Pt4GePb [P-6m2] by r²SCAN → mean atomic volume 17 A^3/atom
NaK2Cl3 [P-3m1, trigonal], +2.4% (0001) biaxial strain by SevenNet-l3i5 (machine-learned potential) → mean atomic volume 30 A^3/atom
BiLiCs2Br6 [Fm-3m, cubic], uniaxial [111] strain of +0.5% by PBE+D3 → mean atomic volume 36 A^3/atom
α-quartz GeO2 [P3121] by PBEsol → mean atomic volume 14 A^3/atom; vs experiment: volume 13.53 Å³/atom (diffraction)
Zr2HfPb3O9 [Cmmm, orthorhombic] by PBEsol → mean atomic volume 14 A^3/atom
HfTiGe2Si2 [F222], +2.4% biaxial strain in the (001) plane by PET-OMAD-S (machine-learned potential) → mean atomic volume 16 A^3/atom
L12 SnPt3 by r²SCAN → mean atomic volume 16 A^3/atom; vs experiment: volume 16.00 Å³/atom (diffraction)
Zr2HfSn3O9 [Cmmm, orthorhombic] by SevenNet-0 (machine-learned potential) → mean atomic volume 15 A^3/atom
clinoenstatite (magnesium metasilicate) [P21/c, monoclinic] by rigid-ion Morse (force field) → mean atomic volume 11 A^3/atom; vs experiment: volume 10.39 Å³/atom (diffraction)
InCu3 [P-3m1, trigonal], under 2 GPa pressure by LDA → mean atomic volume 14 A^3/atom
AlB2N2P [P-6m2, hexagonal] by LDA → mean atomic volume 13 A^3/atom
SrGeCO [R3m] by PBEsol → mean atomic volume 18 A^3/atom
yttrium niobate (YNbO4) [Imm2, orthorhombic] by PBE → mean atomic volume 22 A^3/atom; vs experiment: YNbO4 (C2/c): volume 12.36 Å³/atom (diffraction)
Sb2Te3 [R-3m] by r2SCAN+rVV10 → mean atomic volume 33 A^3/atom; vs experiment: volume 31.24 Å³/atom (diffraction)
CrMgK2F6 [I4/mmm, tetragonal], under 10 GPa pressure by LDA+U → mean atomic volume 12 A^3/atom
rutile MgF2 [P42/mnm], -3.6% biaxial strain in the (001) plane by PET-OMAD-S (machine-learned potential) → mean atomic volume 10 A^3/atom; vs experiment: unstrained MgF2 (P42/mnm): volume 10.87 Å³/atom (diffraction)
BaGeSi [R3m, rhombohedral] by PBE → mean atomic volume 29 A^3/atom
Fe2BiAlO6 [R3, rhombohedral] by PET-OMat-S (machine-learned potential) → mean atomic volume 11 A^3/atom
TaNbC [P-3m1], +1.5% biaxial strain in the (11-20) plane by PBE → mean atomic volume 14 A^3/atom
CoVSi [Pnma, orthorhombic], -3% (100) biaxial strain by CHGNet 0.3.0 (machine-learned potential) → mean atomic volume 12 A^3/atom; vs experiment: unstrained CoVSi (Pnma): volume 12.23 Å³/atom (293 K, diffraction)
In2NAs [R3m, rhombohedral] by PBEsol → mean atomic volume 21 A^3/atom
breithauptite (nickel antimonide) by PBE → mean atomic volume 18 A^3/atom; vs experiment: volume 17.22 Å³/atom (diffraction)
W2MoSi6 [C222] by LDA → mean atomic volume 13 A^3/atom
Al3PAsSb [P3m1] by r²SCAN → mean atomic volume 24 A^3/atom
Mo2SSeTe2 [P-6m2, hexagonal], P-6m2 atomic arrangement with 14% mixed pairs by rev-vdW-DF2 → mean atomic volume 22 A^3/atom
Co2Li14O9 [P-3, trigonal] by PBE+U → mean atomic volume 9 A^3/atom
Al6Co2Ni [P4/mmm, tetragonal], under 4 GPa pressure by PBE → mean atomic volume 15 A^3/atom
zinc blende magnesium selenide by LDA → mean atomic volume 25 A^3/atom
AgNaO [R3m, rhombohedral] by PBE → mean atomic volume 16 A^3/atom; vs experiment: AgNaO (I-4m2): volume 17.37 Å³/atom (diffraction)
zinc blende SnGe by rSCAN → mean atomic volume 29 A^3/atom
CsO3Cl [Pnma, orthorhombic] by r²SCAN → mean atomic volume 22 A^3/atom; vs experiment: CsO3Cl (R3m): volume 19.67 Å³/atom (298 K, diffraction)
tungsten trisulphide (WS3) [Imma, orthorhombic] by PBE → mean atomic volume 20 A^3/atom